Calculated properties

Crystal; Space group; Case; Method; Mean atomic volume [Å^3/atom]; experiment
AlB2-type ScB2; P6/mmm; at 12 GPa; r²SCAN; 9.5; ScB2 (P6/mmm) at ambient pressure: volume 10.08 Å³/atom (diffraction)
HfSc2BaO6; P4/mmm; -; PET-OMat-S (machine-learned potential); 13.2; -
GaIn3P4; R3m; -; r²SCAN; 24.4; -
SnZrTe4; Cmmm; -; PET-OMat-S (machine-learned potential); 35.6; -
V2Nb2Ta2C5N; Pm; under biaxial strain of +2% in the (001) plane; GGA-PBEsol; 11.0; -
Mg2ZnO3; P3m1; -; r²SCAN; 11.8; -
β-PbO2; P42/mnm; -; r2SCAN+D3(BJ); 14.1; volume 13.88 Å³/atom (diffraction)
InB7N8; Amm2; under 2 GPa pressure; rev-vdW-DF2; 9.3; -